Formula & Space group & Case & experimental value & Theory & Remark & Result \\
\hline
Ca3TbNiO6 & R-3c & - & - & PBE+U & - & lattice constant a 9.360 Å; lattice constant c 11.10 Å \\
MoN$_2$W & #156 & biaxially strained by +2.4% in the (0001) plane & - & PBE & - & lattice constant a 3.005 Å; lattice constant c 18.70 Å; density 10.48 g/cm³; mean distance to the nearest neighbour 1.984 Å; shortest distance from Mo to its first shell of neighbours 1.975 Å; longest distance from Mo to its first shell of neighbours 2.067 Å \\
Cu$_2$FN & #115 & - & - & PBEsol & - & lattice constant a 2.875 Å; lattice constant c 5.543 Å; density 5.801 g/cm³; mean distance to the nearest neighbour 1.930 Å \\
Hf2ZrTiSi4 & Pm & +1.5% biaxial strain in the (100) plane & - & PBEsol & - & lattice constant a 5.135 Å; lattice constant b 3.784 Å; lattice constant c 6.877 Å; density 7.561 g/cm³; mean distance to the nearest neighbour 2.562 Å; shortest distance from Hf to its first shell of neighbours 2.649 Å \\
CrMoN$_5$Nb$_3$ & #156 & under 6 GPa pressure & - & PBEsol & - & lattice constant a 2.865 Å; lattice constant c 13.82 Å; density 8.393 g/cm³; mean distance to the nearest neighbour 2.142 Å; shortest distance from Cr to its first shell of neighbours 2.073 Å; longest distance from Cr to its first shell of neighbours 2.075 Å \\
cupric oxide & #131 & +2.4% [001] uniaxial strain & unstrained CuO (monoclinic, C2/c): density 6.4 g/cm³ (298 K) & PBE & - & lattice constant a 2.922 Å; lattice constant c 5.285 Å; density 5.856 g/cm³; mean distance to the nearest neighbour 1.970 Å; shortest distance from O to its first shell of neighbours 1.970 Å; longest distance from O to its first shell of neighbours 1.970 Å \\
Ba$_2$O$_9$SrTi$_3$ & #156 & -2% [1-100] uniaxial strain & - & PBE & - & lattice constant a 5.623 Å; lattice constant c 7.032 Å; density 5.524 g/cm³; mean distance to the nearest neighbour 2.052 Å; shortest distance from Ti to its first shell of neighbours 1.858 Å; longest distance from Ti to its first shell of neighbours 1.952 Å \\
EuF$_4$Zn & #63 & - & - & PBE+U & - & lattice constant a 4.174 Å; lattice constant b 15.39 Å; lattice constant c 5.633 Å \\
AlAs$_3$Ga$_4$P$_2$ & #160 & biaxially strained by -1.5% in the (0001) plane & - & PBEsol & - & lattice constant a 3.885 Å; lattice constant c 48.63 Å; density 4.646 g/cm³; mean distance to the nearest neighbour 2.380 Å; shortest distance from Ga to its first shell of neighbours 2.352 Å; longest distance from Ga to its first shell of neighbours 2.450 Å \\
BCo$_2$CrSi & #63 & - & - & PBE & - & lattice constant a 2.588 Å; lattice constant b 10.07 Å; lattice constant c 7.936 Å \\
Ti3HfCP3 & R3m & - & - & PBE & - & lattice constant a 3.423 Å; lattice constant c 34.83 Å; density 6.019 g/cm³; mean distance to the nearest neighbour 2.406 Å; shortest distance from P to its first shell of neighbours 2.445 Å; longest distance from P to its first shell of neighbours 2.584 Å \\
HFeO2 & Cmcm & - & a = 3.08, b = 12.5, c = 3.87 Å (295 K, on the paper's own axes) & PBEsol & not the ground state & lattice constant a 2.998 Å; lattice constant c 3.819 Å \\
LaAlGe & I41md & - & a = 4.336, c = 14.828 Å (diffraction) & PBE & - & lattice constant a 4.374 Å; lattice constant c 14.89 Å; density 5.562 g/cm³; mean distance to the nearest neighbour 2.757 Å; shortest distance from Al to its first shell of neighbours 2.483 Å; longest distance from Al to its first shell of neighbours 2.514 Å \\
O$_8$Si$_3$Zr & #115 & biaxially strained by -1.5% in the (001) plane & - & PBEsol & - & lattice constant a 5.395 Å; lattice constant c 8.168 Å; density 2.120 g/cm³; mean distance to the nearest neighbour 1.641 Å; shortest distance from O to its first shell of neighbours 1.612 Å; longest distance from O to its first shell of neighbours 1.622 Å \\
CoNiCu2 & P3m1 & -2.4% biaxial strain in the (0001) plane & - & PBEsol & - & lattice constant a 2.421 Å; lattice constant c 16.61 Å; density 9.642 g/cm³; mean distance to the nearest neighbour 2.417 Å; shortest distance from Cu to its first shell of neighbours 2.421 Å; longest distance from Cu to its first shell of neighbours 2.554 Å \\
CdS$_5$Zn$_4$ & #119 & - & - & PBE & - & lattice constant a 3.906 Å; lattice constant c 27.89 Å; density 4.171 g/cm³; mean distance to the nearest neighbour 2.383 Å \\